Computed values

Crystal & Space group & Case & Method & Remark & Result & experimental value \\
\hline
TiIrAu & C2/m & - & HSEsol & - & density of electronic states g(E) within roughly 0.4 eV on either side of the Fermi level 0.398 states/eV per atom & - \\
(100) Ga$_{2}$BAs$_{2}$Sb surface & Imm2 & 3.9 Å film & LDA & doubtful: it includes the strain energy of another functional's geometry & surface energy γ 0.73 J/m^2 & - \\
Al2Ti2GeO9 & C2/m & N substituting for O (site 1 of 7), 1 in 18 & PBEsol & - & ΔE$_{sub}$ 4.60 eV & - \\
HfCoSi & P4/nmm & - & r2SCAN+rVV10 & - & cell volume per atom 14.4 A^3/atom & - \\
VSe2 & R3m & sheet, 3 layers & r2SCAN+D3(BJ) & - & cleavage energy E$_{cl}$ 0.46 J/m^2 & - \\
Eu2PI & R-3m & (11-20) surface, 4.3 Å film & HSE06 & - & calculated band gap E$_{g}$ 1.67 eV & - \\
V4AgAuS8 & Cm & - & PET-MAD-S 1.6 (machine-learned potential) & - & Voigt–Reuss–Hill shear modulus 28.03 GPa; Hill Young's modulus E$_{H}$ 74.05 GPa; Γ-point frequency of the computational cell's topmost phonon branch 482.2 cm⁻¹; enthalpy of mixing ΔH$_{mix}$ from the Imm2 end members V$_{2}$AuS$_{4}$ and V$_{2}$AgS$_{4}$ -2.308 meV per atom; Poisson's ratio (Voigt–Reuss–Hill average) 0.321; aggregate compressional wave velocity V$_{P}$ 4.746 km/s & - \\
Cd$_{3}$ZnSe$_{2}$Te$_{2}$ & Pmm2 & neutral tellurium vacancy (V$_{\mathrm{Te}}$) (next to 2 Cd and 2 Zn), 32-atom cell, from the pure elements & MACE-MPA-0 (machine-learned potential) & - & E$_{form}$ 2.33 eV & - \\
CsMgBr₃ (101̄0) & P6₃/mmc & 13.1 Å film & PBEsol & - & conduction band minimum below the vacuum level 1.59 eV & - \\
tetragonal SrTiO3 & I4/mcm & H substituting for Ti, 1 in 8 & HSE06 & doubtful: the cell isn't fully relaxed & calculated largest gap near E$_{F}$ 2.196 eV; calculated ε(lowest unoccupied) − ε(highest occupied) 0.000 eV; total magnetization of the cell 3 Bohr magnetons; highest spin magnetic moment among all atomic sites 0.435 Bohr magnetons & SrTiO3 (perovskite, I4/mcm): band gap 3.25 eV (single crystal, 8 K, time-gated photoluminescence) \\
Sc4AsSe3 & Cmmm & - & PBEsol & - & density of electronic states g(E) within roughly 0.4 eV on either side of the Fermi level 0.506 states/eV per atom & - \\
Y$_{4}$Rh$_{3}$Au & P4/mmm & neutral gold antisite on the rhodium site (Au$_{\mathrm{Rh}}$) (site 1 of 2), 32-atom cell, from the pure elements & PET-OMAD-S (machine-learned potential) & - & E$_{form}$ 0.05 eV & - \\
Y$_{2}$Ag$_{2}$Ga$_{3}$ & C2/m & - & r2SCAN & - & Ga–neighbour distance averaged over the 5 closest atoms 2.662 Å & - \\
Mn$_{2}$Fe$_{3}$Ni$_{2}$ & C2/m & - & PBEsol & not the ground state; doubtful & lattice parameter a 10.69 Å; unit-cell parameter b 2.416 Å; cell parameter along the c axis 5.989 Å; density 9.170 g/cm^3; average nearest-neighbor distance ⟨d$_{NN}$⟩ 2.375 Å; ∠(a, c) of the conventional cell 112.4 ° & - \\
TiTa$_{3}$W$_{2}$N$_{6}$ & P3m1 & - & HSE06 & - & highest spin magnetic moment among all atomic sites 0.334 Bohr magnetons & - \\
WMoS$_{2}$Se$_{2}$ & Pmc2$_{1}$ & atomically thin sheet, 2 layers & rev-vdW-DF2 & - & conduction band minimum below the vacuum level 4.23 eV & - \\
Hf$_{4}$FeGa & P4/mcc & tin atom occupying a gallium lattice site (Sn$_{\mathrm{Ga}}$), 1 in 4 & r2SCAN & - & density of electronic states g(E) within roughly 0.4 eV on either side of the Fermi level 0.934 states/eV per atom & - \\
Ba2TaNbO6 & Fm-3m & - & r2SCAN & doubtful & density of electronic states g(E) within roughly 0.4 eV on either side of the Fermi level 0.313 states/eV per atom & - \\
(001) PoSe$_{3}$ surface & Im-3m & 11.7 Å film & WC & doubtful & density of electronic states g(E) within roughly 0.2 eV on either side of the Fermi level 0.517 states/eV per atom & - \\
Mo3VSe7Te & P3m1 & - & PBEsol+DMFT & - & highest long-lived on-site d-electron moment in the paramagnetic (PM) phase 0.605 Bohr magnetons; maximum equal-time d-shell moment 1.889 Bohr magnetons & - \\
CaSb$_{2}$O$_{4}$ & C2/m & neutral oxygen vacancy (V$_{\mathrm{O}}$) (site 4 of 4), 28-atom cell & LDA & doubtful & calculated largest gap near E$_{F}$ 0.895 eV & - \\
Pb6Se5Te & P-3m1 & (10-10) surface, 3.8 Å film & MS0 & - & ionization potential 4.54 eV & - \\
ZrTe & P-6m2 & Ta substituting for Zr, 1 in 18 & PBEsol & - & density of electronic states g(E) within roughly 0.4 eV on either side of the Fermi level 0.343 states/eV per atom & - \\
Al$_{3}$Ga$_{3}$As$_{2}$Sb$_{4}$ & C222 & - & HSE12s & - & density of electronic states g(E) within roughly 0.4 eV on either side of the Fermi level 0.311 states/eV per atom & - \\
La$_{2}$ZnSi & P2$_{1}$/m & - & PBEsol & - & calculated band gap E$_{g}$ 0.00 eV & - \\
Mg$_{6}$GaSn & P4/mmm & arsenic atom occupying a tin lattice site (As$_{\mathrm{Sn}}$), 1 in 8 & r2SCAN & - & density of electronic states g(E) within roughly 0.4 eV on either side of the Fermi level 0.344 states/eV per atom & - \\
monoclinic Ga₂SeSTe & Cc, #9 & - & HSE06 & - & median of the energy distribution of optical transitions 6.146 eV & - \\
(001) BaCuGa$_{2}$ surface & Cmcm & 10.6 Å film & EV93 & - & density of electronic states g(E) within roughly 0.2 eV on either side of the Fermi level 0.448 states/eV per atom & - \\
(100) CdSnWO$_{6}$ surface & P4$_{2}$nm & 9.7 Å film & HISS & - & calculated band gap E$_{g}$ 4.57 eV & - \\
(110) Mg$_{3}$La$_{4}$Ge surface & P4/mmm & 8.3 Å film & HSE12s & - & work function 3.24 eV & - \\
Mg4Au3Ga & P4/mmm & Sn substituting for Ga, 1 in 4 & PBEsol & doubtful & density of electronic states g(E) within roughly 0.4 eV on either side of the Fermi level 0.280 states/eV per atom & - \\
Ti2Nb3N5 & C2/m & - & r2SCAN & - & ΔE$_{f}$ -1.46 eV atom⁻¹ & - \\